Ga2CS (P3m1, trigonal), (0001) plane strained biaxially by +1% by PET-OMAD-S (machine-learned potential) → volume 16.1 Å³/atom
AgLaOS (P3m1, trigonal) by MACE-MPA-0 (machine-learned potential) → volume 22.2 Å³/atom; vs experiment: AgLaOS (P4/nmm): volume = 18.53 Å³/atom (diffraction)
InGaAlAs3 (P3m1) by PET-OMAD-S (machine-learned potential) → volume 24.6 Å³/atom
L12 Zn3Nb by GGA-PBE → volume 15.3 Å³/atom; vs experiment: volume = 15.22 Å³/atom (diffraction)
Ge7Si (P3m1, trigonal) by GGA-PBEsol → volume 22.5 Å³/atom
ZnHgS2 (R3m, rhombohedral), (11-20) plane strained biaxially by -2.4% by Stillinger-Weber (force field) → volume 21.8 Å³/atom
hexagonal close-packed Pb by PET-OMat-S (machine-learned potential) → volume 32.4 Å³/atom; vs experiment: volume = 29.31 Å³/atom (diffraction)
Ni2Pt2GeSi3 (Pm, monoclinic), (100) plane strained biaxially by -2% by GGA-PBE → volume 13.9 Å³/atom
Ga4Te3S (P3m1), -2% biaxial strain in the (0001) plane by PBE+D3 → volume 28.0 Å³/atom
Ba2SrTi3O9 (Cmmm) by r2SCAN meta-GGA → volume 12.5 Å³/atom
CoRh (R-3m, rhombohedral), (11-20) plane strained biaxially by -2% by MACE-MPA-0 (machine-learned potential) → volume 12.6 Å³/atom
hcp Tm (P63/mmc), +3% biaxial strain in the (0001) plane by CHGNet 0.3.0 (machine-learned potential) → volume 30.9 Å³/atom; vs experiment: unstrained Tm (P63/mmc): volume = 30.10 Å³/atom (diffraction)